First-principles data

| Formula | Space group | Case | observed | Functional | Remark | Result |
|---|---|---|---|---|---|---|
| KHgTlTe | F-43m | (1 1 0) surface, slab thickness = 11.3 Å | - | GGA-PBEsol | doubtful: the cells may differ in a second way, such as a distortion that only some of them made, so their differences needn't come from the stated change | electron affinity 2.7 eV |
| RbTlAu2I4 | I222 | (0 0 1) surface, slab thickness = 8.7 Å | - | HSE06 | - | surface energy 0.0 J/m2 |
| CaPdIn | P31m | Li replacing Pd (next to 3 Ca and 6 In), substituted fraction x = 1/9 | - | HSEsol | - | density of states within about 0.4 eV of the Fermi level 0.392 states/eV per atom |
| SiN2 | Pa-3 | - | - | GGA-PBEsol | - | onset of strong absorption (10 per μm) 6.010 eV; reflectance at 589 nm 17.26 %; refractive index at 589 nm 2.421; extinction coefficient at 589 nm 0.000; refractive index at 193 nm 3.202; extinction coefficient at 193 nm 0.311 |
| Ga3NPSb | C2 | Te replacing Sb, substituted fraction x = 1/5 | - | GGA-PBEsol | doubtful: it relaxed to a cell whose proportions differ from the given one's by over 8% | substitution energy -0.1 eV |
| Zr3Ti3Ge2P | P-62m | - | - | mBEEF | - | density of states within about 0.4 eV of the Fermi level 0.460 states/eV per atom |
| BaPtAuBi2 | P21/m | (1 0 0) surface, slab thickness = 10.0 Å | - | HSE06 | - | work function 3.7 eV |
| strontium zinc oxide | P3121 | - | SrZnO2 (Pnma): band gap 3.95 eV (nanostructure, optical absorption edge) | r²SCAN | - | calculated widest gap near the Fermi level 2.744 eV; calculated gap between filled and empty levels 2.744 eV |
| Sc5Se4S | I4/m | Cl replacing Se, substituted fraction x = 1/12 | - | LDA | doubtful: it includes the strain energy of another functional's geometry | substitution energy 0.6 eV |
| Y2Co2Zn | Immm | Pt substituting for Co, 1 in 12 | - | r2SCAN+rVV10 | - | substitution energy -3.2 eV |
| Hf5Te4 | I4/m | Li replacing Hf (13-fold site), substituted fraction x = 1/15 | - | GGA-PBEsol | - | lattice constant a 10.60 Å; lattice constant c 3.759 Å; mean distance from the doped site to its 13 nearest neighbours 3.226 Å; change in volume per atom 0.541 % |
| Hf4NbC2N3 | Cm | - | - | GGA-PBEsol | without LO-TO splitting | highest zone-center phonon 634 cm-1 |
| A15 W3Si | - | neutral missing Si atom, 32-atom simulation cell, Si-rich chemical potentials | - | PET-OMat-S (machine-learned potential) | - | formation energy 3.6 eV |
| TlMnAlF6 | P312 | - | - | GGA-PBEsol | - | largest spin moment on one atom 4.353 μB |
| TaW3S5Se3 | Pm | Mo substituting for W (next to 2 S and 4 Se), 1 in 6 | - | rVV10 | - | density of states within about 0.4 eV of the Fermi level 0.263 states/eV per atom |
| Ni3Pd2Ag3 | C2 | - | - | GGA-PBEsol | - | density 10.71 g/cm³; mean distance to the nearest neighbour 2.636 Å; lattice constant a 5.388 Å; lattice constant b 10.81 Å; lattice constant c 4.643 Å; β of the conventional cell 125.3 ° |
| MoCo2 | Cmcm | - | - | WC | doubtful: it includes the strain energy of another functional's geometry | formation energy 0.0 eV/atom |
| Y3Sc2Al2N7 | R-3m | Lu substituting for Y (site 2 of 2), 1 in 9 | - | r²SCAN | doubtful | lattice constant c 54.96 Å |
| Ca2ZrO4 | Pbam | (0 1 0) surface, slab thickness = 19.6 Å | - | r2SCAN+D3(BJ)-ATM | - | electron affinity 1.2 eV |
| Pd4Au4Bi | I4/mmm | (1 1 0) surface, slab thickness = 12.3 Å | - | v2-sregTM | - | density of states within about 0.2 eV of the Fermi level 0.380 states/eV per atom |
| BGO (bismuth germanate) | - | - | - | HSE06 | doubtful: it includes the strain energy of another functional's geometry | formation energy -1.5 eV/atom |
| Hf3RhCu2 | - | (110) slab, ≈9-Å-thick layer, film plane {110} in the underlying cubic frame, outermost Cu exchanged for Ag | - | HSE03 | - | calculated band gap 0.0 eV |
| ScV2 | I4/mmm | (1 1 0) surface, slab thickness = 9.0 Å | - | GGA-PBEsol | - | density of states within about 0.2 eV of the Fermi level 1.368 states/eV per atom |
| MnTe2 | P-3m1 | Ti substituting for Mn, 1 in 9 | - | rVV10 | - | substitution energy -1.2 eV |
| nickel fluoride | Cmmm | Fe replacing Ni, substituted fraction x = 1/8 | - | r²SCAN | - | substitution energy -0.3 eV |
| Sn2GeSi2 | Imm2 | In replacing Si (site 4 of 4), with 12.5% indium | - | GGA-PBEsol | - | density of states within about 0.4 eV of the Fermi level 0.147 states/eV per atom |
| Ba2Zr3O8 | C2/m | (1 1 0) surface, slab thickness = 5.7 Å | - | r²SCAN | - | surface energy 0.9 J/m2 |
| BaAg2Sn2 | I4/mmm | Rb substituting for Ba, 1 in 5 | - | HSE06 | - | density of states within about 0.4 eV of the Fermi level 0.360 states/eV per atom |
| Y5Rh2Sn | Fmmm | - | - | GGA-PBEsol | - | density of states within about 0.4 eV of the Fermi level 0.945 states/eV per atom |
| SnSSe | C2/m | sheet, 2 layers | - | SevenNet-l3i5+D3(BJ) (machine-learned potential) | - | cleavage energy 0.3 J/m2 |
| Y3Ru2Al9 | Immm | neutral missing Ru atom, periodic cell with 28 atoms | - | r²SCAN | - | mean outward shift of the defect site's first shell of neighbours 0.024 Å; largest shift of a host atom 0.096 Å |
| Cu2HgI4 | P-42m | In substituting for Hg, 1 in 4 | - | r2SCAN+D4 | - | substitution energy 0.0 eV |